Simulation summary

Crystal & Space group & Case & Method & Remark & Result & measured \\
\hline
ordered Sc₀.₅Al₀.₅N & P4/mmm & - & DFT-PBE & - & volume 10.2 Å³/atom & - \\
TaIrCo₂ & P4/mmm & P = 15 GPa & DFT-PBEsol & - & density of states within about 0.2 eV of the Fermi level 0.762 states/eV per atom; mean Fermi velocity 3.303 10⁵ m/s & - \\
MnO₂ & P4₂nm & +1.5% (001) biaxial strain & DFT-PBE & - & volume 9.6 Å³/atom & unstrained MnO2 (P42/mnm): volume 9.21 Å³/atom (diffraction) \\
rhombohedral graphite (C) & - & -1% (0001) biaxial strain & DFT (LDA) & - & volume 8.2 Å³/atom & unstrained C (R-3m): volume 8.74 Å³/atom (diffraction) \\
LuNbO₄ & P2₁ & - & DFT-PBEsol & doubtful & hole mass (harmonic mean over directions) 2.056 m_e & - \\
In₂GaAs₃ & I4̄m2 & +1.2% (001) biaxial strain & PET-OMat-S (machine-learned potential) & - & lowest optical phonon at the zone centre (negative if imaginary) 51.30 cm⁻¹ & - \\
Al₃As₂Sb & I4̄m2 & - & AM05 & - & volume 25.0 Å³/atom & - \\
CdIn₂GeO₆ & P6̄m2 & - & DFT (LDA) & - & volume 12.7 Å³/atom & - \\
Ge & I4/mmm & - & DFT-PBEsol & - & volume 24.2 Å³/atom & Ge (Fd-3m): volume 22.64 Å³/atom (298 K, diffraction) \\
RbNi₄In₂ & I4/mcm & - & DFT-PBE & - & lattice constant a 8.240 Å; lattice constant c 7.715 Å & - \\
ordered In₀.₅Al₀.₅Sb & R3m & shear strain of +4.5% between the [11̄00] and [0001] directions & DFT-r2SCAN & - & calculated smallest direct gap 0.789 eV & - \\
NbO2F & Amm2 & - & vdW-DF-cx & - & formation energy -2.88 eV/atom & - \\